{"compound": "In2CrMnO6", "space_group": "P1", "system": "S_O (site 4 of 6), site fraction 1/18", "method": "MS-PBEl", "total magnetization of the cell [μ_B]": 21, "max. atomic spin moment ms [μ_B]": 3.751}
{"compound": "TaRh7", "space_group": "Fm-3m", "method": "MS-PBEl", "N(E) within ~0.4 eV of EF [states/eV per atom]": 0.960}
{"compound": "MoVS3Se", "space_group": "P1", "method": "r2SCAN+D3(BJ)", "N(E) within ~0.4 eV of EF [states/eV per atom]": 0.506}
{"compound": "wolframite-type NiMoO4", "space_group": "P2/c", "system": "Rh substituting for Mo, 1 in 8", "method": "r2SCAN+rVV10", "remark": "not the ground state", "calculated largest Eg near the Fermi energy [eV]": 0.416, "calculated E_LUMO − E_HOMO [eV]": 0.160, "observed": "undoped NiMoO4 (P2/c): band gap = 1.7 eV (polycrystal, 295 K, optical reflectance edge)"}
{"compound": "In3FeIr4O14", "space_group": "R-3m", "method": "PBEsol", "E_form [eV/atom]": -1.12}
{"compound": "Mg6Ir2Ag", "space_group": "P-3m1", "system": "Cd_Mg (next to 4 Ir and 10 Mg), site fraction 1/24", "method": "PBEsol", "N(E) within ~0.4 eV of EF [states/eV per atom]": 0.387}
{"compound": "ScGeBiTe4", "space_group": "R3m", "system": "sheet, 1 layer", "method": "EV93", "remark": "doubtful", "EA [eV]": 4.36}
{"compound": "4H-NbSe2", "system": "Al_Nb (site 3 of 3), site fraction 1/12", "method": "HSE06+D3(BJ)", "N(E) within ~0.4 eV of EF [states/eV per atom]": 0.552}
{"compound": "Sr3Hg2SnGe", "space_group": "C2/c", "method": "PBEsol", "N(E) within ~0.4 eV of EF [states/eV per atom]": 0.591, "alloy formation enthalpy from the Immm parent compounds Sr3Hg2Sn2 and Sr3Hg2Ge2 [meV/atom]": 8.088}
{"compound": "TaVFe2P2", "space_group": "Pmn21", "method": "MS1", "remark": "doubtful: it includes the strain energy of another functional's geometry", "alloy formation enthalpy from the Pnma parent compounds VFeP and TaFeP [meV/atom]": 4.244}
{"compound": "(100) Mg2ZnO3 surface", "space_group": "Cmc21", "system": "film thickness 9.8 Å", "method": "HSE06", "surface energy [J/m²]": 1.44}
{"compound": "MgLaSn", "space_group": "P63/mmc", "system": "Al_Sn, site fraction 1/12", "method": "optB88-vdW", "N(E) within ~0.4 eV of EF [states/eV per atom]": 0.391}